crystal; symmetry; system; experiment; method; remark; work function [eV]
InGaTe2; -; neutral Ga vacancy in a sheet, 36-atom cell; -; r2SCAN; doubtful; 5.50
ScAu₈Ga₂; P1̄; (001) face, 14.8 Å film; -; HSE06; -; 4.59
Zr₄ZnGaC₂; P6̄m2; (112̄0) face, 8.2 Å film; -; r2SCAN; -; 2.94
V₄Rh₅; I4/mmm; (100) face, 8.0 Å film; -; HSE06; -; 4.20
Ta₅RhPt₄; P4/mmm; (101) face, 8.3 Å film; -; r2SCAN; -; 4.52
BaPdSi₃; I4mm; (100) face, 4.4 Å film; -; AM05; -; 3.07
Ti₆CN₂O₃; C2/m; (100) face, 12.8 Å film; -; r2SCAN; -; 2.15
Mo₂Ni; I4/mcm; (101) face, 9.2 Å film; -; PBEsol; -; 4.68
Mg₂YPd₄Al; R3̄m; (112̄0) face, 4.5 Å film; -; r2SCAN; -; 3.57
Zr₂TaGe₂; P4/mbm; (101) face, 9.9 Å film; -; r2SCAN; -; 3.78
Mg₂Cu; Fddd; (010) face, 6.7 Å film; -; r2SCAN; -; 3.76
Pd₇Ag₂; P3̄1m; (101̄1) face, 10.6 Å film; -; PBEsol; -; 4.95
CaPtP; P63/mmc; (11-20) surface, 4.0 Å film; -; PBEsol; -; 3.98
Rh₃Si; I4/mcm; (101) face, 10.8 Å film; -; LDA; -; 5.20
Hf4Rh3Zn; I4/mmm; (100) surface, 4.6 Å film; -; r2SCAN+SOC; -; 4.01
Ti₂Pd₅; C2/c; (001) face, 3.5 Å film; -; PBEsol; -; 4.07
MoIr5Al4; P4/mmm; (101) surface, 8.6 Å film; -; r2SCAN; -; 4.06
Sc₅NO₅; C2/m; (100) face, 14.0 Å film; -; r2SCAN; -; 2.61
IrPt4Pd3; I4/mmm; (100) surface, 5.8 Å film; -; PBEsol; -; 5.52
CaAg2Ga; Pnma; (100) surface, 11.6 Å film; -; MS-B86bl; -; 2.57
Sc5HfN4; -; (100) film, about 13 Å thick (on the ordered crystal's own axes), with In for the outermost Sc; -; r2SCAN; -; 3.74
SrLa₃Zn₂; P4/mmm; (101) face, 14.5 Å film; -; HSEsol; -; 3.03
Ti₂Ni₃Si₄; Cmce; (110) face, 7.0 Å film; -; r2SCAN; -; 4.64
anti-CdCl2-type diyttrium carbide; -; (101̄1) face, 6.1 Å film; Y2C (R-3m): work function 2.9 eV (polycrystal, photoelectron spectroscopy); MS-B86bl; -; 2.74